crystal, symmetry, system, lab value, functional, remark, result
platinum nickel silicide PtNiSi2, P4mm, -, -, LDA, -, volume 12.8 Å³ per atom
Zn4SeO3, P-43m, -, -, PBEsol, -, density 5.748 g/cm³; mean distance to the nearest neighbour 2.060 Å; lattice constant a 4.823 Å; mean distance from Se to its 4 nearest neighbours 2.323 Å; mean distance from O to its 4 nearest neighbours 2.023 Å
cadmium zinc oxide CdZn3O4, P3m1, "(11-20) slab, 6.6 Å film", -, r2SCAN, -, ionization energy 6.14 eV
InP (indium(III) phosphide), -, -, volume 25.27 Å³/atom (diffraction), PBEsol, -, volume 25.3 Å³ per atom
SnSiC2, P3m1, "Bi substituting for Sn (site 3 of 3), 16.7% Bi", -, PBEsol, -, net spin moment of the cell 0.997 μB; largest spin moment on one atom 0.365 μB
CoAgCu2 intermetallic, P-6m2, -, -, MACE-MPA-0 (machine-learned potential), -, bulk modulus 117 GPa
(100) Pt2GeSi surface, Pmma, 9.8 Å film, -, r2SCAN, -, surface energy 0.63 J/m²
SnGeSe2, Pmc21, "neutral Ge vacancy, 32-atom cell, from the pure elements", -, PET-OMat-S (machine-learned potential), doubtful: it includes the strain energy of another functional's geometry, formation energy 1.19 eV
indium gallium antimonide In3GaSb4, P-43m, -, -, r2SCAN, -, Poisson's ratio (Hill average) 0.266; Vickers hardness (empirical estimate) 3.534 GPa; longitudinal speed of sound in a polycrystal 3.628 km/s; transverse speed of sound in a polycrystal 2.049 km/s; elastic Debye temperature 210.3 K
(110) B2 rubidium chloride surface, -, 8.2 Å film, -, PBEsol, -, mean distance to the nearest neighbour 3.337 Å; distance between the film's outermost nuclei 5.460 Å; shortest distance between two atoms 3.323 Å
Sc2Ge2S5, P-3m1, "2D sheet, 2 layers", -, rev-vdW-DF2, -, electron affinity 5.19 eV
GaAl, Aem2, "Cd substituting for Ga, 1 in 16", -, PBE, -, substitution energy 0.51 eV
(111) fluorite-type nickel disilicide surface, -, 12.4 Å film, -, PET-OMat-S (machine-learned potential), -, surface energy 1.11 J/m²
(110) Hf2CN surface, P4/mmm, 6.9 Å film, -, r2SCAN, doubtful: it includes the strain energy of another functional's geometry, surface energy 1.77 J/m²
(111) antifluorite dimagnesium germanide surface, -, 11.0 Å film, -, rSCAN, -, electron affinity 2.66 eV
rock-salt ScN, Fm-3m, "(110) surface, 9.5 Å film", -, revPBE, doubtful: it includes the strain energy of another functional's geometry, surface energy 2.60 J/m²
SnGeO4, I-4m2, "In replacing Sn (In_Sn), 1 in 5", -, r2SCAN, -, theoretical widest gap near the Fermi level 1.834 eV; theoretical gap between filled and empty levels 0.000 eV
Ba2IrO4, I4/mmm, -, -, PET-OMAD-S (machine-learned potential), -, volume 15.0 Å³ per atom
SiO2 (silicon dioxide), Pna21, -, SiO2 (P3121): volume 12.58 Å³/atom (diffraction), non-SCC DFTB (tight binding), -, volume 13.9 Å³ per atom
MgSiO3 (magnesium metasilicate), R3c, "(11-20) slab, 7.3 Å film", -, PBE, -, electron affinity 3.10 eV
GaAlNP, R3m, -, -, PBE, -, lattice constant a 3.549 Å; lattice constant c 17.54 Å; density 3.689 g/cm³; mean distance to the nearest neighbour 2.050 Å; shortest distance between two atoms 1.891 Å
(10-10) wurtzite gallium(III) arsenide surface, -, 6.9 Å film, "bulk GaAs (sphalerite, F-43m): band gap 1.43 eV (at Γ)", HSE06@PBE, -, theoretical smallest direct gap 1.770 eV
Ti2CN, R-3m, "(11-20) surface, 9.1 Å film", -, PBEsol, -, density of states within about 0.2 eV of the Fermi level 0.468 states/eV per atom
Ni3Bi4, C2/m, "(001) surface, 16.6 Å film", -, PBE, -, work function 4.11 eV